Simulation summary

r2SCAN predicts that Sc<sub>3</sub>GeN (#127) has a pressure coefficient of the highest-frequency mode of 7.5 cm-1/GPa, a γ<sub>i</sub> of the highest-frequency mode of 1.78, a lowest Grüneisen parameter among modes from 50 cm-1 upward of -0.7 and a B of 120 GPa.
When Co3(PO4)2 (P21/c) is measured, the bulk modulus is 75 GPa (farringtonite-type monoclinic, 300 K, high-pressure powder XRD). r2SCAN+U gives farringtonite-type Co3(PO4)2 (P21/c) a pressure coefficient of the highest-frequency mode of 5.2 cm-1/GPa, a γ<sub>i</sub> of the highest-frequency mode of 0.37, a lowest Grüneisen parameter among modes from 50 cm-1 upward of -2.4 and a B of 81 GPa.
r2SCAN gives delta′-Ti<sub>2</sub>N a pressure coefficient of the highest-frequency mode of 3.8 cm-1/GPa, a γ<sub>i</sub> of the highest-frequency mode of 1.13, a lowest Grüneisen parameter among modes from 50 cm-1 upward of 0.47 and a B of 191 GPa.
r2SCAN predicts that SrZn<sub>2</sub> (#74) has a pressure coefficient of the highest-frequency mode of 5.3 cm-1/GPa, a γ<sub>i</sub> of the highest-frequency mode of 1.40, a lowest Grüneisen parameter among modes from 50 cm-1 upward of 0.9 and a B of 39 GPa.
r2SCAN gives GdCu<sub>2</sub>O<sub>4</sub> (#15) a pressure coefficient of the highest-frequency mode of 4.2 cm-1/GPa, a γ<sub>i</sub> of the highest-frequency mode of 1.10, a lowest Grüneisen parameter among modes from 50 cm-1 upward of 0.1 and a B of 167 GPa.
r2SCAN+rVV10 predicts that Rb<sub>2</sub>CuTaSe<sub>4</sub> (#70) has a pressure coefficient of the highest-frequency mode of 4.2 cm-1/GPa, a γ<sub>i</sub> of the highest-frequency mode of 0.29, a lowest Grüneisen parameter among modes from 50 cm-1 upward of 0.2 and a B of 20 GPa.
r2SCAN gives Ti<sub>3</sub>SiO (#63) a pressure coefficient of the highest-frequency mode of 5.7 cm-1/GPa, a γ<sub>i</sub> of the highest-frequency mode of 1.98, a lowest Grüneisen parameter among modes from 50 cm-1 upward of 0.72 and a B of 179 GPa.
r2SCAN+rVV10 gives RbBaTaS<sub>4</sub> (#62) a pressure coefficient of the highest-frequency mode of 8.9 cm-1/GPa, a γ<sub>i</sub> of the highest-frequency mode of 0.56, a lowest Grüneisen parameter among modes from 50 cm-1 upward of 0.14 and a B of 30 GPa.
r2SCAN gives YNi<sub>4</sub>Si (#65) a pressure coefficient of the highest-frequency mode of 3.4 cm-1/GPa, a γ<sub>i</sub> of the highest-frequency mode of 1.48, a lowest Grüneisen parameter among modes from 50 cm-1 upward of 1.02 and a B of 167 GPa.
r2SCAN predicts that CoPt<sub>7</sub> (#225) has a pressure coefficient of the highest-frequency mode of 2.1 cm-1/GPa, a γ<sub>i</sub> of the highest-frequency mode of 2.60, a lowest Grüneisen parameter among modes from 50 cm-1 upward of 1.9 and a B of 257 GPa.
r2SCAN+U gives RbCr<sub>3</sub>O<sub>8</sub> (#12) a pressure coefficient of the highest-frequency mode of 3.1 cm-1/GPa, a γ<sub>i</sub> of the highest-frequency mode of 0.07, a lowest Grüneisen parameter among modes from 50 cm-1 upward of -0.02 and a B of 25 GPa.
r2SCAN predicts that CdP2 (Pna21) has a pressure coefficient of the highest-frequency mode of 6.5 cm-1/GPa, a γ<sub>i</sub> of the highest-frequency mode of 0.87, a lowest Grüneisen parameter among modes from 50 cm-1 upward of -0.8 and a B of 62 GPa.
r2SCAN predicts that YbCoGe<sub>2</sub> (#63) has a pressure coefficient of the highest-frequency mode of 4.9 cm-1/GPa, a γ<sub>i</sub> of the highest-frequency mode of 1.56, a lowest Grüneisen parameter among modes from 50 cm-1 upward of 0.9 and a B of 99 GPa.
r2SCAN gives Heusler Co<sub>2</sub>TiSn a pressure coefficient of the highest-frequency mode of 3.0 cm-1/GPa, a γ<sub>i</sub> of the highest-frequency mode of 2.18, a lowest Grüneisen parameter among modes from 50 cm-1 upward of 1.86 and a B of 171 GPa.
r2SCAN gives Al<sub>2</sub>Sn(BO<sub>3</sub>)<sub>2</sub>F<sub>2</sub> (#141) a pressure coefficient of the highest-frequency mode of 9.8 cm-1/GPa, a γ<sub>i</sub> of the highest-frequency mode of 0.45, a lowest Grüneisen parameter among modes from 50 cm-1 upward of -2.7 and a B of 68 GPa.
r2SCAN predicts that ordered Fe<sub>3</sub>Ge<sub>0.5</sub>Si<sub>0.5</sub> (#123) has a pressure coefficient of the highest-frequency mode of 3.3 cm-1/GPa, a γ<sub>i</sub> of the highest-frequency mode of 1.68, a lowest Grüneisen parameter among modes from 50 cm-1 upward of 1.5 and a B of 173 GPa.
r2SCAN+U gives SrNiSi<sub>2</sub>O<sub>6</sub> (#15) a pressure coefficient of the highest-frequency mode of 4.8 cm-1/GPa, a γ<sub>i</sub> of the highest-frequency mode of 0.59, a lowest Grüneisen parameter among modes from 50 cm-1 upward of -0.9 and a B of 127 GPa.
r2SCAN predicts that Y5Si4 (Pnma) has a pressure coefficient of the highest-frequency mode of 2.5 cm-1/GPa, a γ<sub>i</sub> of the highest-frequency mode of 0.55, a lowest Grüneisen parameter among modes from 50 cm-1 upward of 0.48 and a B of 77 GPa.
Measurements on LaAgSb2 (P4/nmm) find a bulk modulus of 74 GPa (powder, synchrotron XRD in a diamond anvil cell). r2SCAN+rVV10 predicts that LaAgSb<sub>2</sub> (#129) has a pressure coefficient of the highest-frequency mode of 4.6 cm-1/GPa, a γ<sub>i</sub> of the highest-frequency mode of 2.00, a lowest Grüneisen parameter among modes from 50 cm-1 upward of 1.2 and a B of 68 GPa.
r2SCAN+rVV10 predicts that monoclinic NbTe2 (C2/m) has a pressure coefficient of the highest-frequency mode of 3.1 cm-1/GPa, a γ<sub>i</sub> of the highest-frequency mode of 0.42, a lowest Grüneisen parameter among modes from 50 cm-1 upward of 0.42 and a B of 37 GPa.
r2SCAN gives ordered ZnSiAs<sub>0.5</sub>P<sub>1.5</sub> (#5) a pressure coefficient of the highest-frequency mode of 7.2 cm-1/GPa, a γ<sub>i</sub> of the highest-frequency mode of 1.33, a lowest Grüneisen parameter among modes from 50 cm-1 upward of -0.7 and a B of 89 GPa.
r2SCAN+U gives Ni<sub>2</sub>Mo<sub>3</sub>O<sub>8</sub> (#186) a pressure coefficient of the highest-frequency mode of 3.7 cm-1/GPa, a γ<sub>i</sub> of the highest-frequency mode of 0.85, a lowest Grüneisen parameter among modes from 50 cm-1 upward of -1.8 and a B of 190 GPa.
r2SCAN+U predicts that YFe<sub>2</sub>O<sub>4</sub> (#12) has a pressure coefficient of the highest-frequency mode of 5.7 cm-1/GPa, a γ<sub>i</sub> of the highest-frequency mode of 1.37, a lowest Grüneisen parameter among modes from 50 cm-1 upward of -0.1 and a B of 159 GPa.
r2SCAN predicts that NbFeAs (#62) has a pressure coefficient of the highest-frequency mode of 3.3 cm-1/GPa, a γ<sub>i</sub> of the highest-frequency mode of 1.81, a lowest Grüneisen parameter among modes from 50 cm-1 upward of 0.9 and a B of 161 GPa.
r2SCAN gives ScNi5 (P6/mmm) a pressure coefficient of the highest-frequency mode of 4.5 cm-1/GPa, a γ<sub>i</sub> of the highest-frequency mode of 2.16, a lowest Grüneisen parameter among modes from 50 cm-1 upward of -3.9 and a B of 177 GPa.
r2SCAN predicts that ThAl<sub>4</sub>C<sub>4</sub> (#87) has a pressure coefficient of the highest-frequency mode of 5.7 cm-1/GPa, a γ<sub>i</sub> of the highest-frequency mode of 1.21, a lowest Grüneisen parameter among modes from 50 cm-1 upward of 0.42 and a B of 172 GPa.
r2SCAN predicts that CuV<sub>3</sub>O<sub>8</sub> (#2) has a pressure coefficient of the highest-frequency mode of 2.3 cm-1/GPa, a γ<sub>i</sub> of the highest-frequency mode of 0.09, a lowest Grüneisen parameter among modes from 50 cm-1 upward of -1.3 and a B of 36 GPa.
In experiments on Mg2SiO4 (Imma), the bulk modulus is 172.6 GPa (wadsleyite (β)). r2SCAN predicts that wadsleyite (Mg<sub>2</sub>SiO<sub>4</sub>) (#74) has a pressure coefficient of the highest-frequency mode of 4.8 cm-1/GPa, a γ<sub>i</sub> of the highest-frequency mode of 0.87, a lowest Grüneisen parameter among modes from 50 cm-1 upward of 0.3 and a B of 171 GPa.
r2SCAN gives Ba3ZnRu2O9 (P63/mmc) a pressure coefficient of the highest-frequency mode of 6.8 cm-1/GPa, a γ<sub>i</sub> of the highest-frequency mode of 1.08, a lowest Grüneisen parameter among modes from 50 cm-1 upward of -0.58 and a B of 121 GPa.
r2SCAN predicts that Ce<sub>2</sub>MnN<sub>3</sub> (#71) has a pressure coefficient of the highest-frequency mode of 7.6 cm-1/GPa, a γ<sub>i</sub> of the highest-frequency mode of 1.75, a lowest Grüneisen parameter among modes from 50 cm-1 upward of 0.97 and a B of 156 GPa.
r2SCAN predicts that CoNi<sub>7</sub> (#187) has a pressure coefficient of the highest-frequency mode of 3.3 cm-1/GPa, a γ<sub>i</sub> of the highest-frequency mode of 2.50, a lowest Grüneisen parameter among modes from 50 cm-1 upward of 1.6 and a B of 221 GPa.
r2SCAN gives Rh<sub>2</sub>WO<sub>6</sub> (#136) a pressure coefficient of the highest-frequency mode of 4.2 cm-1/GPa, a γ<sub>i</sub> of the highest-frequency mode of 1.30, a lowest Grüneisen parameter among modes from 50 cm-1 upward of -6.9 and a B of 257 GPa.